DFT results

MgLa2FeSe6 (R-3)
functional: DFT-PBEsol
density of states within about 0.2 eV of the Fermi energy: 0.687 states/eV per atom
spin polarisation near the Fermi level: -63.48 %
maximum site-projected spin moment: 1.333 Bohr magnetons

ZrS3 (Cmcm), +0.5% uniaxial strain along [001]
functional: DFT (LDA)
harmonic mean of the directional hole effective masses: 1.167 m_0
experiment: unstrained ZrS3 (P21/m): hole mass 0.87 m_e (along b, nano-ARPES)

NbSnSe4 (C2/m)
functional: r²SCAN+D3(BJ)
ΔHf: -0.64 eV atom⁻¹

LaZrPd6 (P4/mmm), +1.5% uniaxial strain along [100]
functional: DFT-PBEsol
cell volume per atom: 16.8 A^3/atom